When Cu2HgSnSe4 (I-42m) is measured, the volume is 24.25 Å³/atom (diffraction). We ran r2SCAN on stannite Cu2HgSnSe4 in I-42m and found that its volume is 24.7 Å³/atom.